Calculated properties

Within DFT-HSE06, VIr (Pm-3m) is found to have a density of states within about 0.2 eV of the Fermi level of 0.571 states/eV per atom, a spin polarisation near the Fermi level of 87.27 % and a largest spin moment on one atom of 1.631 μB.
Within DFT (LDA), Ba2CaPbS4 (P2/m) is found to have a formation energy of -1.82 eV/atom.
VNbC2 (Pmm2) was studied in DFT-r2SCAN, where its volume equals 10.4 Å³/atom.
Within r2SCANh, Mg3MnO4 (Pm-3m) is found to have a largest spin moment on one atom of 4.311 μB.
Within DFT-r2SCAN, ordered AlAs0.75Sb0.25 (P3m1) is found to have a formation energy of -0.50 eV/atom.
Within DFT-PBEsol, ordered PbSe0.2Te0.8 (R-3m) is found to have a volume of 32.3 Å³/atom.
Measurements on unstrained TeO3 (R-3c) find a band gap of 3.1 eV (reanalysis of a published diffuse reflectance spectrum). β-tellurium trioxide (ε_biax = -3% in the (0001) plane, all other strains zero) was studied in GLLB-SC, where its calculated band gap equals 3.45 eV.
Within SevenNet-l3i5 (machine-learned potential), Ga4N2PAs (I-42m) is found to have a volume of 16.3 Å³/atom.